r2SCAN gives CaNi [Cmcm] a magnetic moment of 0.00 μB per atom.
r2SCAN+rVV10 predicts that Mn₃Cl₈ [C2/m] has a volume of 23.0 Å³ per atom.
r2SCAN predicts that MgTlCl₃ [Pm-3m] has a density of 4.52 g/cm³, an energy above competing phases of 15 meV/atom and a cohesive energy of 3.32 eV/atom.
r2SCAN gives Mn₄Cu₃NaO₁₂ [Im-3] a formation energy of -1.59 eV per atom.
r2SCAN gives Os₃Cr₇W₂C₈ [P-6m2] a formation energy of 0.08 eV per atom.
r2SCAN gives MgRa₂TeO₆ [P6₃mc] a magnetic moment of 0.00 μB per atom.
r2SCAN gives OsV₂B₂ [P4/mbm] a shear modulus of 210 GPa and a Young's modulus of 517 GPa.
r2SCAN+U+rVV10 predicts that MnZnCl₄ [Cmcm] has a density of 3.21 g/cm³ and an energy above competing phases of 25 meV/atom.
r2SCAN+U+rVV10 gives FePb₃As₈O₂₄ [P-31m] a formation energy of -1.46 eV per atom.
optB86b-vdW predicts that TlCs₃PoS [Pmn2₁] has a volume of 43.4 Å³ per atom.
r2SCAN gives CmRhAl [Pnma] a largest atomic moment of 6.79 μB, a magnetisation of 0.00 T, a size of the spin polarisation at Fermi level of 0.0 % and a lead of parallel spins over the best other order of -13 meV per magnetic atom.
r2SCAN+U gives CrNa₂Cl₄ [P2₁/c] a density of 2.52 g/cm³ and an energy above competing phases of 4 meV/atom.
r2SCAN+U predicts that V₄NbO₅ [I4/m] has a magnetic moment of 1.50 μB per atom.
r2SCAN0 predicts that Tl2HfF6 [P-3m1] has a magnetic moment of 0.00 μB per atom.
r2SCAN+rVV10 gives zinc-blende MgSe a formation energy of -1.45 eV per atom. As measured, MgSe (phase not stated) has a formation enthalpy of -272.9 kJ/mol.
r2SCAN+U gives FeRu(PO4)2 [C2/m] a formation energy of -2.02 eV per atom.
r2SCAN+U predicts that Mn3WO6 [R3] has a density of 6.41 g/cm³ and an energy above competing phases of 9 meV/atom.
PBE predicts that Al₂CO [Pna2₁] has a density of 2.98 g/cm³, an energy above competing phases of 77 meV/atom and a cohesive energy of 5.70 eV/atom. As measured, Al2CO (wurtzite type, P63mc) has a density of 3.09 g/cm³ (X-ray density, x-ray diffraction).
PBE predicts that LaBaLiTe₃ [Cmcm] has a calculated band gap of 1.24 eV.
r2SCAN+U predicts that NiVF8 [Pc] (element: Li) has a mean binding energy of Li in the voids of 6.24 eV per atom, a mean voltage on filling with Li of 6.24 V, a swelling on filling with Li of 5.7 %, an energy above rivals once filled with Li of 34 meV per atom and a mean voltage of filling it with Li of 6.24 V.
r2SCAN+U predicts that Tc₄Mo₂Ba₇O₂₁ [R-3m] has a volume of 13.5 Å³ per atom.
HSE06 gives Bi₂Ge₃Te₆ [Cm] a calculated least direct gap of 0.66 eV. Measurements on Bi2Ge3Te6 (R-3m) find a band gap of 0.24 eV (0 K, intrinsic conductivity against temperature).
r2SCAN+U predicts that V₃MnO₅ [P2₁/m] has a largest atomic moment of 4.19 μB, a magnetisation of 0.00 T and a lead of parallel spins over the best other order of -105 meV per magnetic atom.
r2SCAN gives FeCoBa₃O₇ [P1] a formation energy of -2.21 eV per atom.
r2SCAN+U predicts that LiMo2O4 [P-1] has a density of 5.83 g/cm³ and an energy above competing phases of 51 meV/atom.
HSE06 predicts that Bi₃Ca₂BaCs₃ [Pmmn] has a calculated band gap of 1.46 eV.
r2SCAN+rVV10 gives W₄VS₈Cl₂ [P-3m1] a formation energy of -1.06 eV per atom.
r2SCAN predicts that HfPtTe [P4/nmm] has a volume of 21.4 Å³ per atom.
r2SCAN+D4 predicts that BiTeI [P3m1] has a calculated excess of a free layer's least direct gap over its band gap of 0.35 eV, a depth of a free layer's highest filled level below the vacuum's of 6.01 eV, a step in the vacuum level across a free layer of 0.40 eV, a calculated excess of a free layer's band gap over the crystal's of 0.35 eV and a net moment of a free layer of 0 μB per nm².
r2SCAN+rVV10 gives Li2FeI4 [P-42m] a density of 4.01 g/cm³, an energy above competing phases of 45 meV/atom and a cohesive energy of 2.88 eV/atom.
r2SCAN predicts that V₂C [Pnma] has a volume of 10.8 Å³ per atom. In experiments on V2C (Pbcn), the volume is 10.99 Å³/atom (diffraction).
r2SCAN gives Pt₂Si [I4/mmm] a formation energy of -0.77 eV per atom. In experiments on it, the formation enthalpy is -0.737 eV/atom (298 K).